- gold gallium aluminum oxide Au2GaAlO4 in P-3m1, trigonal: HSE06 hybrid DFT volume 11.6 Å³/atom
- yttrium zirconium oxide Y2Zr2O7 in Ama2, orthorhombic: HSE06 hybrid DFT volume 12.9 Å³/atom
- magnesium palladium phosphide Mg3Pd4P in P4/nmm, tetragonal: r2SCAN meta-GGA volume 15.8 Å³/atom
- CsRbLiGaAs2 in C2/m, monoclinic: HSE06+D3 volume 26.0 Å³/atom
- CsTa8Te12 in P-1: r2SCAN+rVV10 volume 35.4 Å³/atom
- CdMnSiO5 in C2/c, monoclinic: r2SCAN meta-GGA volume 10.8 Å³/atom
- NaGaGeSe4 in I-4: r2SCAN+rVV10 volume 27.1 Å³/atom
- Na2AgAs in Cmme: r2SCAN+rVV10 volume 22.9 Å³/atom [measured: Na2AgAs (C2221): volume 22.60 Å³/atom (diffraction)]
- VMn8Si2B9 in Cmcm, orthorhombic: r2SCAN meta-GGA volume 8.7 Å³/atom
- BaTm2Se4 in Pnma: r2SCAN+rVV10 volume 27.7 Å³/atom [measured: volume 27.75 Å³/atom (110 K, diffraction)]
- V-W compound VW in Imma, orthorhombic: r2SCAN meta-GGA volume 14.5 Å³/atom
- strontium vanadium oxide Sr5V3O13 in P-3, trigonal: r2SCAN+U volume 15.2 Å³/atom
- gallium aluminum oxide GaAl3O6 in P-1, triclinic: HSE06 hybrid DFT volume 9.6 Å³/atom
- lithium niobium fluoride Li2NbF6 in P-31m, trigonal: r2SCAN meta-GGA volume 10.8 Å³/atom [measured: volume 10.95 Å³/atom (diffraction)]
- Ti2TaO2N in Pm: r2SCAN meta-GGA volume 10.7 Å³/atom
- mercury zinc arsenide HgZnAs4 in P21/c, monoclinic: HSE06 hybrid DFT volume 25.5 Å³/atom
- SnNbO3F in Pna21, orthorhombic: r2SCAN meta-GGA volume 14.3 Å³/atom
- Co-V-Sn compound Co2VSn in Fm-3m, cubic: r2SCAN meta-GGA volume 13.3 Å³/atom [measured: volume 13.37 Å³/atom (diffraction)]
- Sr-Sn compound Sr53Sn27 in F-43m, cubic: r2SCAN meta-GGA volume 43.3 Å³/atom
- corundum-type Ti2O3: DFT (PBEsol) volume 10.2 Å³/atom [measured: volume 10.44 Å³/atom (diffraction)]
- calcium nitride CaN9 in I422, tetragonal: r2SCAN meta-GGA volume 19.4 Å³/atom
- FeAl7(BAs4O16)(AsO4)5 in C2, monoclinic: r2SCAN+U volume 13.4 Å³/atom
- Ti-Rh-Al compound TiRh3Al2 in P4/nmm, tetragonal: r2SCAN meta-GGA volume 13.8 Å³/atom
- copper telluride Cu3Te in R-3m, rhombohedral: r2SCAN meta-GGA volume 18.5 Å³/atom
- barium platinum oxide BaPtO3 in Pnma, orthorhombic: r2SCAN meta-GGA volume 15.5 Å³/atom
- Sc5SbSe5 in C2/m, monoclinic: r2SCAN meta-GGA volume 23.0 Å³/atom
- LiSr15(O2)16 in C2, monoclinic: r2SCAN0 volume 13.7 Å³/atom
- Cr4O5F2 in P1, triclinic: r2SCAN+U+rVV10 volume 10.2 Å³/atom
- calcium scandium gallium oxide CaScGaO4 in Pnma, orthorhombic: HSE06 hybrid DFT volume 12.7 Å³/atom
- phenacite (Be2SiO4): HSE06 hybrid DFT volume 8.8 Å³/atom [measured: volume 8.82 Å³/atom (diffraction)]
- zinc beryllium gallium telluride Zn3Be8GaTe12 in P1, triclinic: r2SCANh volume 24.6 Å³/atom
- rubidium aluminum hafnium nitride RbAl2Hf2N5 in P-3m1, trigonal: r2SCAN+rVV10 volume 12.9 Å³/atom